Computed values

wurtzite ZnO | PET-OMAD-S (machine-learned potential) (remark: without LO-TO splitting) | highest zone-center phonon frequency: 524 cm-1; vs experimental value: highest zone-centre phonon 551.7 cm⁻¹ (single crystal, 10 K, inelastic neutron scattering)
Ir$_{3}$Ag (No. 123) | PET-OMAD-S (machine-learned potential) (remark: without LO-TO splitting) | highest zone-center phonon frequency: 214 cm-1
gamma-TiAl (No. 123), P = 2 GPa | DFT (PBEsol) (remark: without LO-TO splitting) | highest zone-center phonon frequency: 320 cm-1
breithauptite (NiSb), -3% uniaxial strain parallel to [0001] | SevenNet-l3i5 (machine-learned potential) (remark: without LO-TO splitting) | highest zone-center phonon frequency: 266 cm-1
pyrite-type MgTe2 (Pa-3) | DFT (PBEsol) (remark: without LO-TO splitting) | highest zone-center phonon frequency: 227 cm-1
rock-salt BaS, P = 0.5 GPa | DFT (LDA) (remark: without LO-TO splitting) | highest zone-center phonon frequency: 157 cm-1; vs experimental value: BaS (Fm-3m) at ambient pressure: highest zone-centre phonon 150 cm⁻¹ (infrared reflection TO mode)
AlB2-type YB$_{2}$, P = 4 GPa | DFT (PBEsol) (remark: without LO-TO splitting) | highest zone-center phonon frequency: 651 cm-1
rock-salt LaTe, biaxially strained by -4.5% in the (111) plane, cell otherwise fixed | DFT (PBEsol) (remark: without LO-TO splitting) | highest zone-center phonon frequency: 187 cm-1
half-Heusler TiPdGe | PET-OMAD-S (machine-learned potential) (remark: without LO-TO splitting) | highest zone-center phonon frequency: 247 cm-1
Ti$_{2}$NbAl$_{5}$ (No. 123) | DFT (r2SCAN) (remark: without LO-TO splitting) | highest zone-center phonon frequency: 343 cm-1
HfSiC$_{2}$ (No. 156) | DFT (PBE) (remark: without LO-TO splitting) | highest zone-center phonon frequency: 768 cm-1
alpha-cristobalite SiO$_{2}$, P = 3 GPa | PET-OMAD-S (machine-learned potential) (remark: without LO-TO splitting) | highest zone-center phonon frequency: 1128 cm-1; vs experimental value: SiO2 (P41212) at ambient pressure: highest zone-centre phonon 1196 cm⁻¹ (powder, infrared spectroscopy)
BGaP2 (R3m) | PET-OMat-S (machine-learned potential) (remark: without LO-TO splitting) | highest zone-center phonon frequency: 709 cm-1
MoVC$_{2}$ (No. 164) | PET-OMAD-S (machine-learned potential) (remark: without LO-TO splitting) | highest zone-center phonon frequency: 679 cm-1
NiAg$_{2}$Al (No. 216) | PET-OMat-S (machine-learned potential) (remark: without LO-TO splitting) | highest zone-center phonon frequency: 219 cm-1
tetragonal LaVO$_{4}$ | PET-OMAD-S (machine-learned potential) (remark: without LO-TO splitting) | highest zone-center phonon frequency: 842 cm-1; vs experimental value: LaVO4 (monoclinic monazite, P21/c): highest zone-centre phonon 874.1 cm⁻¹ (powder, 300 K, Raman spectroscopy)